Calculated properties

In experiments on LaGaO3 (Pnma), the band gap is 4.4 eV. According to DFT-HSE06, LaGaO3 (Pm-3m) has a theoretical energy band gap of 4.7 eV. According to AM05+U, K2NiPbO4 (P2/m) (spins ferromagnetic) has a theoretical energy band gap of 1.2 eV. At the DFT-r2SCAN level, In$_{2}$F$_{3}$ (C2/m, no. 12) shows a theoretical energy band gap of 1.2 eV. At the WC level, HfTa$_{5}$Si$_{4}$ (P4/m, no. 83) shows a theoretical energy band gap of 0.0 eV. According to TASK, In2Al3NP4 (R3m) has a theoretical energy band gap of 1.0 eV. At the DFT-HSE06 level, NaLaZr$_{2}$O$_{6}$ (R3, no. 146) shows a theoretical energy band gap of 5.5 eV. According to DFT-r2SCAN, TlGaF$_{6}$ (R$\bar{3}$, no. 148) ((0001) plane strained biaxially by -1.5%) has a theoretical energy band gap of 3.5 eV. According to revM06, LaSiTe3 (P-31m) has a theoretical energy band gap of 2.9 eV.